First-principles data

zinc-blende AlP in F-43m, -1.5% biaxial strain in the (111) plane
functional: DFT (PBEsol)
volume: 20.0 Å³ per atom

MoReS3Te in P3m1, trigonal
functional: rev-vdW-DF2
volume: 19.2 Å³ per atom

B5N3Sb2 in Imm2, orthorhombic
functional: r2SCAN meta-GGA
volume: 11.1 Å³ per atom

AuPtRuV in Pmmm, orthorhombic, +3% (100) biaxial strain
functional: r2SCAN meta-GGA
remark: doubtful
volume: 15.3 Å³ per atom

W2CuPd3 in Pmm2
functional: HSE06 hybrid DFT
volume: 14.4 Å³ per atom

In3PtBa in I4mm, tetragonal
functional: r²SCAN+D3(BJ)
volume: 26.6 Å³ per atom

GaInSTe in P3m1, trigonal
functional: DFT-LDA
volume: 26.9 Å³ per atom

Cu2SrGeS3Se in P1, triclinic
functional: PET-OMat-S+D3(BJ) (machine-learned potential)
volume: 20.8 Å³ per atom

GeO2 in C2/c, monoclinic
functional: MACE-MPA-0 (machine-learned potential)
volume: 14.5 Å³ per atom
experiment: GeO2 (P42/mnm): volume 9.23 Å³/atom (diffraction)

SnPbO3 in R-3c, rhombohedral
functional: MACE-MPA-0 (machine-learned potential)
volume: 14.0 Å³ per atom
experiment: SnPbO3 (Fd-3m): volume 15.39 Å³/atom (diffraction)

CdZnSb4 in Pc, monoclinic
functional: GAM
volume: 36.8 Å³ per atom

B3 MgTe
functional: PET-OMat-S (machine-learned potential)
volume: 34.5 Å³ per atom
experiment: MgTe (P63mc): volume 32.42 Å³/atom (diffraction)